Computed values

When As$_{2}$GeSnTe$_{4}$Ti$_{4}$ (I-42m) (under an applied pressure of 4.5 GPa) is calculated with rVV10 (remark: without LO-TO splitting), the top zone-centre optical mode is 267 cm^-1.
When CV$_{2}$ (P-3m1) (+3% uniaxial deformation along [0001]) is calculated with HSE12 (remark: without LO-TO splitting), the top zone-centre optical mode is 702 cm^-1.
We ran BEEF-vdW on CoHf$_{5}$ (P4/mmm) (remark: without LO-TO splitting) and found that its top zone-centre optical mode is 161 cm^-1.
We ran rev-vdW-DF2 on NbRu2Al (Fm-3m) (+1% biaxial strain in the (001) plane) (remark: without LO-TO splitting) and found that its top zone-centre optical mode is 300 cm^-1.
When NiPdSi$_{2}$ (P4/mmm) is calculated with PBEsol (remark: doubtful: it relaxed to a cell whose proportions differ from the given one's by over 8%; without LO-TO splitting), the top zone-centre optical mode is 357 cm^-1.
We ran SevenNet-l3i5 (machine-learned potential) on Ir$_{5}$Pt (P4/mmm) (remark: without LO-TO splitting) and found that its top zone-centre optical mode is 183 cm^-1.
We ran PBEsol on Ag$_{2}$In (Fd-3m) (remark: without LO-TO splitting) and found that its top zone-centre optical mode is 249 cm^-1.
When GeSi$_{4}$Sn (P3m1) (+1.6% uniaxial deformation along [0001]) is calculated with r2SCAN (remark: without LO-TO splitting), the top zone-centre optical mode is 481 cm^-1.
We ran PBEsol on LaAuSe2 (Pnnm) (-3% biaxial strain in the (010) plane) (remark: without LO-TO splitting) and found that its top zone-centre optical mode is 228 cm^-1.
When WSi2 (Fddd) is calculated with MACE-MPA-0 (machine-learned potential) (remark: without LO-TO splitting), the top zone-centre optical mode is 394 cm^-1. In experiments on WSi2 (I4/mmm), the highest zone-centre phonon is 450 cm⁻¹ (film, Raman scattering).
We ran PBEsol on SnCdZnO3 (P-3m1) (remark: without LO-TO splitting) and found that its top zone-centre optical mode is 438 cm^-1.
We ran PBEsol on NbP$_{2}$ (C2/m) (+1% equibiaxial strain in (001)) (remark: without LO-TO splitting) and found that its top zone-centre optical mode is 431 cm^-1.
When AgBr$_{2}$K (P4/nmm) is calculated with PBEsol (remark: without LO-TO splitting), the top zone-centre optical mode is 174 cm^-1.
When Ga$_{3}$P$_{2}$Sb (P-4m2) (lattice parameters set to Al$_{3}$P$_{2}$Sb values) is calculated with r2SCAN (remark: without LO-TO splitting), the top zone-centre optical mode is 357 cm^-1. Experimentally, Ga3P2Sb (alloy, F-43m) has a highest zone-centre phonon of 335 cm⁻¹ (film, Raman scattering).
We ran optB88-vdW on AlAsSeSi (P3m1) (remark: without LO-TO splitting) and found that its top zone-centre optical mode is 489 cm^-1.
When Bi$_{2}$O$_{11}$Ti$_{4}$ (C2/m) (+1% equibiaxial strain in (001)) is calculated with PBEsol (remark: without LO-TO splitting), the top zone-centre optical mode is 877 cm^-1.
We ran r2SCAN+D3(BJ) on GaPSe$_{4}$ (P-42c) (under an applied pressure of 1 GPa) (remark: without LO-TO splitting) and found that its top zone-centre optical mode is 451 cm^-1.
We ran HSE06 on ordered In$_{0.6}$Al$_{0.4}$As (R3m) (under an applied pressure of 4 GPa) (remark: without LO-TO splitting) and found that its top zone-centre optical mode is 390 cm^-1.
When ordered W$_{0.75}$Mo$_{0.25}$Se$_{2}$ (P-6m2) (+1.2% equibiaxial strain in (0001)) is calculated with rVV10 (remark: without LO-TO splitting), the top zone-centre optical mode is 327 cm^-1.
When CNbV (P2$_{1}$/m) is calculated with PBEsol (remark: without LO-TO splitting), the top zone-centre optical mode is 684 cm^-1.
We ran rVV10 on HfSe$_{2}$Te$_{2}$Zr (Cm) (+1.5% equibiaxial strain in (100)) (remark: without LO-TO splitting) and found that its top zone-centre optical mode is 207 cm^-1.
When MgTiRhTl (F-43m) is calculated with PET-OMat-S+D3(BJ) (machine-learned potential) (remark: without LO-TO splitting), the top zone-centre optical mode is 298 cm^-1.
We ran PBEsol on Sr3V2O8 (R-3m) (remark: without LO-TO splitting) and found that its top zone-centre optical mode is 889 cm^-1.
We ran r2SCAN on BiHf$_{2}$N (P6$_{3}$/mmc) (remark: without LO-TO splitting) and found that its top zone-centre optical mode is 459 cm^-1.